DFT results

According to vdW-DF-cx, cubic VRu2Si (vanadium ruthenium silicide) (Fm-3m, no. 225) (remark: not the ground state) has a volume of 13 Å³/atom.
According to OFR2, WMoSn (I4/mmm) has a volume of 18 Å³/atom.
According to DFT-HSE06, monoclinic InGaBAlP4 (Pm, no. 6) (uniaxial strain ∥ [001]: -2.4%) has a volume of 19 Å³/atom.
According to DFT-r2SCAN, hexagonal Mg-Co compound MgCo5 (P-62m, no. 189) (remark: doubtful: it relaxed to a cell whose proportions differ from the given one's by over 8%) has a volume of 13 Å³/atom.
According to DFT-r2SCAN, tetragonal ScHfZr2N (scandium hafnium zirconium nitride) (P4/mmm, no. 123) has a volume of 19 Å³/atom.
According to DFT-r2SCAN, BaAg4As2 (R-3m) has a volume of 22 Å³/atom.
According to PET-MAD-S 1.6 (machine-learned potential), Y6WO12 (R-3) has a volume of 14 Å³/atom. In experiments on it, the volume is 13.45 Å³/atom (diffraction).
According to TM, tetragonal KNaO (potassium sodium oxide) (P4/nmm, no. 129) has a volume of 16 Å³/atom.
According to DFT-r2SCAN, rhombohedral CoNbO3 (cobalt niobium oxide) (R-3, no. 148) (remark: not the ground state) has a volume of 11 Å³/atom.
According to PET-OMAD-S+D3(BJ) (machine-learned potential), rhombohedral Ga4HgAs4Se (R3m, no. 160) has a volume of 23 Å³/atom.
At the DFT-r2SCAN level, Ti3Mo2Pd (P4/mmm) shows a volume of 16 Å³/atom.
At the MACE-MPA-0 (machine-learned potential) level, Ba2Sr2InGa3Al4 (I4mm) shows a volume of 28 Å³/atom.
At the PET-MAD-S 1.6 (machine-learned potential) level, hexagonal Sr-Ru-Ga compound SrRu2Ga3 (P6/mmm, no. 191) shows a volume of 18 Å³/atom.
At the HISS level, orthorhombic TaNb3AsBi3 (Pmm2, no. 25) (uniaxial strain ∥ [010]: +2.4%) shows a volume of 21 Å³/atom.
According to DFT-r2SCAN, orthorhombic Mo-Ru-Ni compound Mo2RuNi (Pmmm, no. 47) has a volume of 14 Å³/atom.
At the DFT-HSE06 level, antiperovskite InCo3N shows a volume of 11 Å³/atom.